RbLi2TeF (P4/mmm)
functional: SevenNet-0 (machine-learned potential)
formation energy per atom: -1.44 eV atom⁻¹

Ga5As4Bi (Imm2)
functional: r2SCAN meta-GGA
density ρ: 5.838 g/cm^3
average nearest-neighbor distance: 2.480 Å
lattice parameter a: 4.102 Å
unit cell dimension b: 20.52 Å
cell length c: 5.793 Å
Bi-site bond length averaged over the 4 nearest neighbours: 2.677 Å

Sr2MnO3 (C2/m)
functional: CHGNet 0.3.0 (machine-learned potential)
remark: doubtful: it relaxed to a cell whose proportions differ from the given one's by over 8%
V/N: 15.8 Å³ per atom

zinc-blende CdTe, external pressure of 4 GPa
functional: DFT (PBEsol)
V/N: 31.6 Å³ per atom
measured: CdTe (F-43m) at ambient pressure: volume = 34.01 Å³/atom (diffraction)